First-principles data

1. Chevrel-type Mo6NaS8, non-spin-polarized: DFT (r2SCAN) calculated band gap 0.00 eV [measured: Mo6NaS8 (Chevrel, R-3): band gap = 0 eV (a metal, no gap)]
2. defect chalcopyrite cadmium gallium selenide: G0W0 with the Wannier-Mott model (from r2SCAN) (remark: with the binding by the Wannier-Mott model) calculated optical energy gap from BSE on top of G0W0 2.76 eV [measured: band gap = 2.43 eV (single crystal, photoelectric measurements)]
3. hexagonal InPdTh (space group P-62m): r2SCAN+rVV10 net transport spin polarization along the majority-spin direction 0.0 %, root-mean-square band velocity at E_F 3.78 10⁵ m/s, lowest intraband plasma frequency over all polarization directions 2.45 eV, ρλ 24.5 10⁻¹⁶ Ω m², resistivity × electron MFP, best axis 16.1 10⁻¹⁶ Ω m², (ρλ)_max (worst axis) 33.2 10⁻¹⁶ Ω m²
4. monoclinic thallium selenite (space group Cm): DFT (r2SCAN) high-frequency dielectric constant ε_∞ (r2SCAN) 4.61
5. 1T-ZrS2 (space group P-3m1): r2SCAN+rVV10 lowest optic-mode frequency ω_opt,min 163 1/cm, top of the phonon spectrum at Γ with the LO–TO correction applied 350 1/cm
6. hexagonal Sc4TbS5 (space group P6_3/mmc): DFT (r2SCAN) G 60 GPa, Young's modulus 152 GPa
7. orthorhombic SbTeCl (space group Pmn2_1): r2SCAN+rVV10 volume 32.1 Å³/atom
8. trigonal Sn2BO3Br (space group P321), gap: HSE06, wavelength: 589, thickness: 500: an independent-particle absorption spectrum (r2SCAN+rVV10, shifted to HSE06's gap) calculated absorption onset relative to the band gap 0.23 eV, spread in the absorption edge across light polarizations 0.02 eV, absorption coefficient at 589 nm 0.00 per μm, photovoltaic efficiency limit for an absorber thickness of 500 nm 1.2 %, refractive index at 589 nm 2.28, birefringence Δn at 589 nm 0.116
9. orthorhombic NiK2P2 (space group Cmcm): hybrid DFT (HSE06) calculated band gap 1.81 eV
10. cubic Zr3ScN4 (space group Pm-3m): DFT (r2SCAN) magnetic moment per atom 0.00 μB/atom
11. orthorhombic IClF2 (space group Pnma): hybrid DFT (HSE06) calculated band gap 3.02 eV
12. orthorhombic TcReTi (space group Cmcm): DFT-PBEsol formation energy per atom -0.37 eV/atom
13. VO2(OH) (space group Cc): hybrid DFT (HSE06) calculated min. direct gap 2.51 eV
14. monoclinic MoO3·H2O (space group P2_1/c): r2SCAN+rVV10 volume 10.2 Å³/atom
15. tetragonal Bi3YLa2Te2 (space group I4/mmm), wavelength: 633, thickness: 10: r2SCAN, from the optical spectrum plasma frequency of the conduction electrons 4.47 eV
16. tetragonal hafnium silicon telluride (space group P4/nmm): DFT (r2SCAN) volume 23.0 Å³/atom [measured: volume = 21.84 Å³/atom (diffraction)]
17. rhombohedral NbCuO3 (space group R3c): r2SCAN, averaged at 300 K average hole effective mass 3.39 m_e
18. Sr2Mg3Al (space group R-3m): DFT (r2SCAN) flat-surface absorptance averaged over the solar spectrum 29 %, −ε_1/ε_2 at 300 nm 1.15, reflectance at 300 nm 61 %, visible light transmittance of a film 10 nm thick 43 %
19. cubic AlZn2Lu (space group Fm-3m): DFT-PBE formation energy per atom -0.26 eV/atom
20. NaLi3S2 (space group Pmn21): r2SCAN+rVV10 volume 15.6 Å³/atom
21. Rb2Si3O7 (space group R-3m): DFT (r2SCAN) electronic dielectric constant 2.86, lowest optic-mode frequency ω_opt,min 76 1/cm, top of the phonon spectrum at Γ with the LO–TO correction applied 1120 1/cm, negative-permittivity bandwidth in the 770–1250 cm⁻¹ range 31 1/cm
22. Nb2CoGa8 (space group P4/mmm): DFT (r2SCAN) lowest intraband plasma frequency over all polarization directions 3.77 eV, highest Drude plasma frequency along any direction 5.28 eV, root-mean-square band velocity at E_F 5.20 10⁵ m/s, ρλ 11.7 10⁻¹⁶ Ω m², resistivity × electron MFP, best axis 9.9 10⁻¹⁶ Ω m², (ρλ)_max (worst axis) 18.4 10⁻¹⁶ Ω m²
23. cubic InNiMgSc (space group F-43m): DFT (r2SCAN) formation energy per atom -0.30 eV/atom
24. rhombohedral Sn2NaSb2 (space group R-3m): vdW-DF-cx calculated band gap 0.00 eV
25. tetragonal Al3CoTe (space group P4/nmm): r2SCAN+rVV10 volume 19.5 Å³/atom
26. NaMgP (space group P4/nmm), temperature: 300: Boltzmann equation in r2SCAN BTE-calculated mean phonon thermal conductivity κ_ph at room temperature using the r²SCAN functional 2.48 W/(m·K)
27. rhombohedral Cu2NaGe (space group R-3m): DFT-PBE formation energy per atom -0.03 eV/atom
28. orthorhombic potassium germanium iodide (space group Pna2_1): r2SCAN+rVV10 crystallographic density D_x 4.22 g/cm³, E_compound − E_competing phases 9 meV atom⁻¹, crystal binding energy relative to isolated atoms 2.73 eV/atom
29. 1T-tantalum disulfide (space group P-3m1): r2SCAN+rVV10 volume 19.5 Å³/atom [measured: TaS2 (Fmm2): volume = 35.06 Å³/atom (diffraction)]
30. Ca2GaGeN (space group P21/m): DFT (r2SCAN) electronic dielectric constant 11.41, lowest Γ-point optical vibrational wavenumber 70 1/cm, top of the phonon spectrum at Γ with the LO–TO correction applied 697 1/cm
31. RaRu2Sb2 (space group I4/mmm): r2SCAN+rVV10 magnetic moment per atom 0.00 μB/atom
32. TlNbO3 (space group P4mm): vdW-DF-cx calculated band gap 0.52 eV